CsYSnCl₆ [P312], -2.25% (0001) biaxial strain by DFT-PBEsol => volume 36 Å³ per atom
Hf₂TaSn [Ama2] by DFT-PBEsol => density of states within about 0.4 eV of the Fermi level 1.164 states/eV per atom, shear modulus (Hill average) 29.05 GPa, Young's modulus (Hill average) 81.40 GPa, highest zone-centre vibration of the computed cell 210.1 cm⁻¹, energy of mixing from Hf3Sn and Ta3Sn in the Pm-3n structure 43.37 meV/atom, Poisson's ratio (Hill average) 0.401
LaMnSi3 [I4mm] by HSE12s => volume 17 Å³ per atom
Ta₂GaC MAX phase [P6₃/mmc] by DFT (r2SCAN) => volume 14 Å³ per atom
In2GaAl2N5 [I-4m2] by DFT-PBEsol => volume 12 Å³ per atom
Mg₂NbO₃ [C2/m] by HSE12 (remark: doubtful: a missing or small moment may come from starting with too little spin, or none) => calculated band gap 0.0 eV
HfTi₃CN₂ [Imm2] by DFT-PBEsol => phonon-limited resistivity at 300 K 45 μΩ cm
LaInTe2 [R3m], -1% uniaxial strain along [11-20] by DFT (r2SCAN) (remark: without LO-TO splitting) => highest zone-center phonon 134 cm⁻¹
TiIrP [P-62m] by PBEsol+DMFT => largest lasting moment of a d shell in the paramagnet 0.161 μB, largest instantaneous moment of a d shell 1.611 μB, mass enhancement of the quasiparticles 1.111
HfZr₂ [P6/mmm], -0.5% (0001) biaxial strain by AM05 => volume 22 Å³ per atom
ZnInGaTe₄ [I-4] by r²SCAN+D4 => volume 32 Å³ per atom
Mg3BN3 [P63/mmc] by SCAN0 => calculated smallest direct gap 3.492 eV
Mg₃Zn₂ [P-3m1] by PET-MAD-S 1.6 (machine-learned potential) (remark: without LO-TO splitting) => highest zone-center phonon 288 cm⁻¹
Ag₂CoSn [P6₃/mmc], at the lattice parameters of Mg₂CoSn by DFT (r2SCAN) (remark: doubtful) => lowest optical phonon at the zone centre (negative if imaginary) -100.5 cm⁻¹
RbAsS₂ [Cc], (010) plane strained biaxially by +2%, remaining dimensions unchanged by TPSS => calculated smallest direct gap 2.193 eV
dialuminum trisulfide [Pbcn], at the lattice parameters of Ga₂S₃ by GW (G0W0@r²SCAN) => calculated band gap 3.9 eV; vs lab value: unstrained Al2S3 (α, P61): band gap = 4.1 eV (300 K)
In2SnPb [I-4m2], -2% uniaxial strain along [010] by SOGGA => density of states within about 0.2 eV of the Fermi level 0.521 states/eV per atom, energy relative to the unstrained cell 0.717 meV/atom, uniaxial stress, positive in tension -0.636 GPa
TiIrNiZn [I-4m2] by DFT (r2SCAN) => phonon-limited resistivity at 300 K 13 μΩ cm
Ag₂HgSiTe₄ [I-42m] by PET-OMat-S (machine-learned potential) => bulk modulus 38 GPa
FeCo3Pt2 [P2/m] by DFT-PBEsol => density of states within about 0.2 eV of the Fermi level 1.101 states/eV per atom, spin polarisation near the Fermi level -56.91 %, shear modulus (Hill average) 103.4 GPa, Young's modulus (Hill average) 270.6 GPa, largest spin moment on one atom 2.764 μB, Poisson's ratio (Hill average) 0.308
BaMn₂Sb₂ [I4/mmm], uniaxially strained by +1% along [100] by MS-B86bl (remark: not the ground state) => density of states within about 0.2 eV of the Fermi level 0.733 states/eV per atom, spin polarisation near the Fermi level -35.97 %, largest spin moment on one atom 3.760 μB; vs lab value: unstrained BaMn2Sb2 (tetragonal ThCr2Si2-type, I4/mmm): ordered moment = 3.83 μB (single crystal, for Mn, 6 K, single-crystal neutron diffraction)
BeZnTe₂ [Pmn2₁] by AM05 => calculated band gap 1.9 eV
Al₄N₂PAs [I-4] by PBE0 => calculated band gap 2.6 eV
Ca₂AuN [R-3m], at the lattice parameters of Ba₂AuN by hybrid DFT (HSE06) => calculated band gap 0.8 eV